When NbOIBr in P1, triclinic is calculated with SevenNet-l3i5+D3(BJ) (machine-learned potential), the B0 is 30 GPa.
We ran BEEF-vdW on MoGeAs in P3₂12, trigonal and found that its formation enthalpy is 0.12 eV/atom.
We ran r2SCAN+rVV10 on PdB2O4 in C2/c and found that its formation enthalpy is -1.86 eV/atom.
When HfPt2SSe5 in P3m1 is calculated with r2SCAN+rVV10, the D_calc is 8.262 g cm⁻³, the average nearest-neighbor distance ⟨dNN⟩ is 2.540 Å, the lattice parameter a is 3.696 Å, the c is 16.91 Å and the mean distance between the hafnium site and the 6 closest atoms is 2.657 Å.
When Fe3Ge in Fm-3m is calculated with DFT (PBEsol), the density of states N(E) averaged over approximately EF ± 0.2 eV is 0.761 states/eV per atom, the mean carrier speed at the Fermi energy is 2.696 10⁵ m/s, the spin polarisation in the vicinity of the Fermi level is -18.69 % and the largest local magnetic moment (spin contribution) is 2.563 μ_B. Experiment gives Fe3Ge (Pm-3m) an ordered moment of 2.2 μB (for Fe, by magnetisation measurements).
We ran DFT (PBEsol) on ZnSiN₂ (zinc silicon nitride) in I4̄2d, tetragonal and found that its hole conductivity effective mass (directional harmonic mean) is 1.184 m0, its Voigt–Reuss–Hill shear modulus is 120.3 GPa, its E_Hill is 303.4 GPa, its C11 is 314.4 GPa and its C12 is 148.8 GPa.
When SnRbSb in R3m, rhombohedral is calculated with PET-MAD-S 1.6 (machine-learned potential), the B0 is 24 GPa.
We ran DFT-LDA on GaAs (gallium monoarsenide) in P4₂/mnm, tetragonal (biaxial ε∥ = +2.4%, (001) plane) and found that its lowest zone-centre optic mode frequency (negative when imaginary) is 16.82 cm^-1.
We ran DFT-LDA on Zr₄Si₂CN in P3̄m1, trigonal and found that its V/N is 15.1 A^3/atom.
When AlCdPSe in R3m, rhombohedral is calculated with HSE06 hybrid DFT, the calculated Eg is 2.36 eV.
We ran r2SCAN meta-GGA on Cs2LiAlCl6 in P-3m1 and found that its lowest zone-centre optic mode frequency (negative when imaginary) is 40.20 cm^-1, its average electronic part of the relative permittivity is 2.677, its directionally averaged long-wavelength refractive index is 1.636 and its optical anisotropy Δn (ne − no) is 0.002.
We ran r2SCAN+SOC on Mo₂WTa₂ in I4mm, tetragonal and found that its formation enthalpy is -0.18 eV/atom.
When Cd3STe2 in P63mc is calculated with PET-OMAD-S (machine-learned potential), the average lattice thermal conductivity at room temperature is 2.655 W/(m K), the κL (⊥ c, 300 K) is 2.658 W/(m K), the κL,c(300 K) is 2.650 W/(m K) and the mean κ_lat of the monoisotopic crystal at room temperature is 2.689 W/(m K).
When In5PAs4 in Imm2 is calculated with GFN1-xTB (tight binding), the V/N is 27.8 A^3/atom.
When Cs2SeI4 in I4/mmm (+3% biaxial strain in the (001) plane) is calculated with DFT (PBEsol), the E_strain is 2.957 meV atom⁻¹ and the mean biaxial stress (tension positive) is 0.297 GPa.
We ran HSE06 hybrid DFT on Sc₃C₂ in P3̄m1, trigonal (at 15 GPa) and found that its V/N is 13.3 A^3/atom.
When LiInK₂TeSe in I2₁2₁2₁, orthorhombic is calculated with DFT-LDA, the V/N is 29.4 A^3/atom.
We ran HSE12 on Ba6Sr2MgCa3 in Imm2 (+1.5% uniaxial strain along [100]) and found that its calculated Eg is 0.00 eV.
We ran DFT (PBEsol) on MnTa2O6 in C2/m and found that its formation enthalpy is -2.51 eV/atom.
When MgBeGe₂As₄ in I4̄2m, tetragonal is calculated with r2SCAN meta-GGA, the lowest zone-centre optic mode frequency (negative when imaginary) is 86.82 cm^-1.
We ran PBEsol+DMFT on MoBr₆ in P3̄1m, trigonal and found that its largest persistent d-electron local moment in the paramagnet is 0.000 μ_B and its highest instantaneous on-site magnetic moment of the d electrons is 1.771 μ_B.
We ran DFT (PBEsol) on CsRbV2N4 in F-43m and found that its V/N is 17.6 A^3/atom.
We ran HSE06 hybrid DFT on RuTi in Cmmm, orthorhombic (remark: doubtful: it includes the strain energy of another functional's geometry) and found that its formation enthalpy is -0.50 eV/atom. Measurements on RuTi (Pm-3m) find a formation enthalpy of -154 kJ/mol (by calorimetry).
When GaNbO₄ (gallium orthoniobate) in C2/m, monoclinic (biaxial ε∥ = +3%, (010) plane) is calculated with HSE06 hybrid DFT, the maximum first-shell bond length around gallium is 2.231 Å and the out-of-plane strain ε⊥ for the (010) orientation is -2.405 %.